crystal & space group & functional & computed band gap [eV] & measured \\
\hline
F₆Tl₂Zr & Fm-3m, No. 225 & r²SCAN+rVV10 & 5.14 & - \\
lithium magnesium germanate & C222₁, No. 20 & HSE06 & 5.74 & Li2MgGeO4 (orthorhombic Pmn2_1, Pmn21): band gap = 5.47 eV (powder, 300 K, diffuse reflectance spectroscopy) \\
iron dibromide & Pnma, No. 62 & r²SCAN+U+rVV10 & 3.04 & - \\
KPb₂RbS₃ & Cc, No. 9 & HSE06 & 2.49 & - \\
CsHO₃P & P-1, No. 2 & HSE06 & 6.33 & - \\
Ruddlesden–Popper Cs₂I₄Sn & - & DD-r²SCANH with spin-orbit coupling & 1.24 & - \\
diboron trioxide & P-4n2, No. 118 & HSE06 & 6.97 & B2O3 (amorphous): optical gap = 7.2 eV \\
ZrNiSi & Pnma & PBE & 0.00 & - \\